{"compound": "NdPtSb", "space_group": "P6_3mc, hexagonal", "method": "DFT-r2SCAN", "remark": "4f levels left out", "theoretical band gap [eV]": 0.0}
{"compound": "CaTeO3", "space_group": "Pmmn", "method": "HSE06+D3", "theoretical band gap [eV]": 4.1}
{"compound": "Ag24OS7F8", "space_group": "R3, rhombohedral", "system": "start: HSE06", "method": "GW (G0W0@HSE06)", "theoretical band gap [eV]": 1.4}
{"compound": "Ga4Al4SnSb6Te", "space_group": "F-43m, cubic", "system": "NM calculation", "method": "r²SCAN+rVV10", "theoretical band gap [eV]": 0.0}
{"compound": "AgHg2InSe4", "space_group": "Cm, monoclinic", "method": "DFT-HSE06", "theoretical band gap [eV]": 0.2}
{"compound": "Y3AgS", "space_group": "Pnma, orthorhombic", "method": "DFT-HSE06", "theoretical band gap [eV]": 0.0}
{"compound": "InGeSe3", "space_group": "R-3, rhombohedral", "method": "DFT-r2SCAN", "theoretical band gap [eV]": 1.1}
{"compound": "Cd3PCl3", "space_group": "P-3m1, trigonal", "method": "DD-RSH-CAM with spin-orbit coupling", "theoretical band gap [eV]": 3.7, "experiment": "Cd3PCl3 (phase not stated): optical gap = 2.7 eV (UV-visible absorption)"}
{"compound": "K2Ga4O7", "space_group": "P2_1/c, monoclinic", "method": "an optimally tuned hybrid with spin-orbit coupling", "theoretical band gap [eV]": 5.7}
{"compound": "Hf2CuGa3", "space_group": "Cm, monoclinic", "method": "DFT-r2SCAN", "theoretical band gap [eV]": 0.0}
{"compound": "Ni7Ge", "space_group": "Cmmm, orthorhombic", "method": "DFT-r2SCAN", "theoretical band gap [eV]": 0.0}
{"compound": "tetragonal double perovskite Sr2GaSbO6", "method": "DD-r²SCANH with spin-orbit coupling", "theoretical band gap [eV]": 4.5, "experiment": "band gap = 3.52 eV (powder, 295 K, diffuse reflectance)"}
{"compound": "Ag3ScCl6", "space_group": "R-3, rhombohedral", "method": "DFT-HSE06", "theoretical band gap [eV]": 4.3}
{"compound": "SrGa2Ge2O8", "space_group": "C2/c, monoclinic", "method": "DFT-HSE06", "theoretical band gap [eV]": 5.2}
{"compound": "YZrNi2", "space_group": "P21/m", "method": "DFT-r2SCAN", "theoretical band gap [eV]": 0.0}
{"compound": "InAl2N3", "space_group": "Cmc2_1, orthorhombic", "method": "DD-r²SCANH with spin-orbit coupling", "theoretical band gap [eV]": 4.1}
{"compound": "double perovskite La2MgSnO6", "method": "DFT-HSE06", "theoretical band gap [eV]": 5.8}
{"compound": "CsMgCl3", "space_group": "P63/mmc", "method": "evGW0", "theoretical band gap [eV]": 8.9, "experiment": "band gap = 8.5 eV"}
{"compound": "Au7Zn", "space_group": "Fm-3m, cubic", "method": "DFT-r2SCAN", "theoretical band gap [eV]": 0.0}
{"compound": "Bi2InS4", "space_group": "Pbam", "method": "DFT-HSE06", "theoretical band gap [eV]": 0.0}
{"compound": "Mn4Co4GeSi3", "space_group": "Pm, monoclinic", "method": "DFT-r2SCAN", "theoretical band gap [eV]": 0.0}
{"compound": "hexagonal Laves phase FeBe2", "method": "DFT-r2SCAN", "theoretical band gap [eV]": 0.0, "experiment": "band gap = 0 eV (a metal, no gap)"}
{"compound": "GdHBrF", "space_group": "R-3m", "method": "DFT-HSE06", "theoretical band gap [eV]": 5.4}
{"compound": "Ti5Sb3", "space_group": "Pnma", "method": "r²SCAN+rVV10", "theoretical band gap [eV]": 0.0}
{"compound": "Cu2CdSiS4", "space_group": "Pc", "method": "DFT-HSE06", "theoretical band gap [eV]": 2.5, "experiment": "Cu2CdSiS4 (orthorhombic, Pmn21): band gap = 2.45 eV"}
{"compound": "monoclinic indium orthovanadate", "space_group": "C2/m, monoclinic", "method": "DFT-HSE06", "theoretical band gap [eV]": 4.5}
{"compound": "KGdMo2O8", "space_group": "Pbcn", "method": "DFT-HSE06", "theoretical band gap [eV]": 5.1}
{"compound": "Mg2InTaO6", "space_group": "R3, rhombohedral", "method": "DFT-HSE06", "theoretical band gap [eV]": 5.5}
{"compound": "Ba2ZnO3", "space_group": "Pnma, orthorhombic", "method": "DFT-HSE06", "theoretical band gap [eV]": 4.0}
{"compound": "Ca2MnTaO6", "space_group": "P-1", "method": "DFT-HSE06", "theoretical band gap [eV]": 3.0}
{"compound": "ScNi2Al", "space_group": "Fm-3m", "method": "r²SCAN+rVV10", "theoretical band gap [eV]": 0.0}
{"compound": "PbNd2Si2S8", "space_group": "Cc, monoclinic", "method": "DFT-r2SCAN", "remark": "4f levels left out", "theoretical band gap [eV]": 2.6}